r²SCAN+D3(BJ)-ATM run on rhombohedral YLuO3 (space group R32, no. 155) finished: ΔEf = -3.87 eV/atom
DFT-r2SCAN run on hexagonal Nd2Ni2GeSi (space group P-6m2, no. 187) finished: magnetic moment = 1.11 μB per atom
DFT-HSE06 run on rhombohedral Sn3CdSSe3 (space group R3m, no. 160) (remark: doubtful: the cells may differ in a second way, such as a distortion that only some of them made, so their differences needn't come from the stated change) finished: calculated direct band gap = 0.349 eV
r²SCAN+rVV10 run on trigonal CrGa2S4 (space group P-3m1, no. 164) finished: V/N = 20.2 Å³/atom
PBEsol+U run on BaSr2MgSi2O8 (space group P-3m1) finished: calculated energy band gap = 4.90 eV
AM05 run on tetragonal Bi2VSbO8 (space group I-4, no. 82), 10 GPa finished: calculated direct band gap = 2.114 eV
DFT-PBEsol run on perovskite gadolinium scandate (remark: without LO-TO splitting) finished: ω_max(Γ) = 654 cm⁻¹ [observed: highest zone-centre phonon 669 cm⁻¹ (single crystal, polarized Raman scattering at room temperature)]
DFT-PBEsol run on hexagonal Mo6RuAlC4 (space group P-6m2, no. 187) (remark: doubtful) finished: electron-phonon resistivity at 300 K = 81.5 uOhm cm